Calculations on TiMg4SiO8 (P3m1) with TPSS (remark: doubtful: it includes the strain energy of another functional's geometry) yield a ΔEf of -2.9 eV per atom.
Calculations on ScCuO2 (P-6m2) (5 GPa) with PET-OMat-S+D3(BJ) (machine-learned potential) yield a volume of 12 Å^3/atom. In the lab, ScCuO2 (P63/mmc) at ambient pressure shows a volume of 12.74 Å³/atom (290 K, diffraction).
With optB88-vdW, we obtain for LiCdAuSn (F-43m) (remark: doubtful: it includes the strain energy of another functional's geometry) a ΔEf of -0.2 eV per atom.
With DFT-PBE, we obtain for AlRh (P3m1) a D(E) averaged from about 0.2 eV below to about 0.2 eV above EF of 0.611 states/eV per atom.
With revTPSS, we obtain for A15 AlNb3 (Pm-3n) a D(E) averaged from about 0.2 eV below to about 0.2 eV above EF of 1.552 states/eV per atom.
Calculations on Sn2Cs2Cl3Br3 (P4mm) (uniaxial ε_[100] = +1.6%, ε⊥ = 0) with HSE06@PBE yield a computed energy gap of 1.1 eV. When unstrained CsSnCl1.5Br1.5 (alloy, Pm-3m) is measured, the band gap is 2.26 eV (diffuse reflectance).
With DFT-PBE, we obtain for ZrO2 (P4_2/mnm) (lattice fixed to that of TiO2) a mean nearest-neighbor separation of 1.968 angstrom and a mean distance between the zirconium site and the 6 closest atoms of 1.979 angstrom.
With PBE+D3(BJ), we obtain for Mo2SSe2Te (P2_1/m) (ε_biax = +2.4% in the (001) plane) a computed energy gap of 0.6 eV.
With PET-OMAD-S (machine-learned potential), we obtain for Bi2Sn4Cu5Au (Cm) (ε_biax = -2.25% in the (001) plane) a volume of 19 Å^3/atom.
Calculations on GeO2 (P6_322) with SCAN yield a computed energy gap of 3.9 eV. When GeO2 (rutile, P42/mnm) is measured, the band gap is 4.68 eV.
With DFT-PBEsol, we obtain for Na2Sb2TeSe3 (Pm) (ε_biax = -1% in the (001) plane) a distance from Na to its farthest first-shell neighbor of 3.150 angstrom and an out-of-plane strain normal to (001) of 0.953 %.
Calculations on SnCoMn2 (F-43m) with DFT-PBE yield a ΔEf of 0.1 eV per atom.